LaCuNiGe2(100) surface in P4/nmm, film 8.4 angstroms in thickness by HSE06 => calculated band gap Eg 0.00 eV
CaNiO in P42/mmc by HISS => calculated band gap Eg 0.00 eV
Fe4Co3 in I4/mmm, (001) surface, 9.8 Å film by r2SCAN => calculated band gap Eg 0.00 eV
ordered Ga0.4Al0.6Sb(100) surface in I-4m2, film 6.5 angstroms in thickness by r2SCAN => calculated band gap Eg 0.26 eV
NiSn3(0001) surface in P63/m, film 5.9 angstroms in thickness by HSE06 => calculated band gap Eg 0.00 eV
Cu3TaNbO8 in P1 by HSE06 (remark: not the ground state) => calculated band gap Eg 2.98 eV
LaVOSe2 in C2/m by HSE06 (remark: doubtful) => calculated band gap Eg 0.72 eV
Sc6FeZn5(001) surface in Immm, film 6.9 angstroms in thickness by HSE06 => calculated band gap Eg 0.00 eV
magnesium hexafluorostannate(11-20) surface in R-3, film 13.3 angstroms in thickness by PBEsol => calculated band gap Eg 4.64 eV
Zn5SSe2Te2(010) surface in Cm, film 4.1 angstroms in thickness by HSE06 => calculated band gap Eg 3.42 eV
ZrSnS3Se in Cm, sheet, number of layers: 2 by HSE06+D3 => calculated band gap Eg 0.90 eV
YAu4Sn in P4/mmm, (110) surface, 10.3 Å film by HSE06 => calculated band gap Eg 0.00 eV
ilmenite-type zinc metastannate(10-11) surface, film 4.4 angstroms in thickness by HSE06 => calculated band gap Eg 3.29 eV; vs measured: bulk ZnSnO3 (R-3): optical gap = 3.7 eV (at an unstated temperature, by optical absorption)
BaY2NiO5(100) surface in Immm, film 7.5 angstroms in thickness by HSE06 (remark: not the ground state; doubtful: two programs disagree under PBEsol) => calculated band gap Eg 3.34 eV; vs measured: bulk BaY2NiO5 (Immm): band gap = 2.3 eV (photoemission and inverse photoemission)
Hf3S4Se2 in P31m, sheet, 1-layer slab by LDA (VWN) => calculated band gap Eg 0.86 eV
In2Sn5(100) surface in Immm, film 6.7 angstroms in thickness by HSEsol => calculated band gap Eg 0.00 eV
Hf3Zr2S4Se6 in Cm by sX-LDA => calculated band gap Eg 0.90 eV
lanthanum dititanate in C2/m by r2SCAN+rVV10 => calculated band gap Eg 4.58 eV; vs measured: La2Ti2O7 (P21): optical gap = 4.0 eV
tantalum dihydride(111) surface in Fm-3m, film 5.2 angstroms in thickness by HSE06 => calculated band gap Eg 0.00 eV
AlSiO3 in P-31m by TASK => calculated band gap Eg 5.48 eV
HfZrSSe3 in Cm, sheet, 1-layer slab by HSE06+D3 => calculated band gap Eg 1.35 eV
Zn4SSeTe2 in Amm2 by PBEsol => calculated band gap Eg 0.85 eV
α-yttrium fluorosulfide by SG4 => calculated band gap Eg 1.18 eV
bcc tantalum(311) surface, film 6.4 angstroms in thickness by HSE06 => calculated band gap Eg 0.00 eV; vs measured: bulk Ta (Im-3m): band gap = 0 eV (a metal, no gap)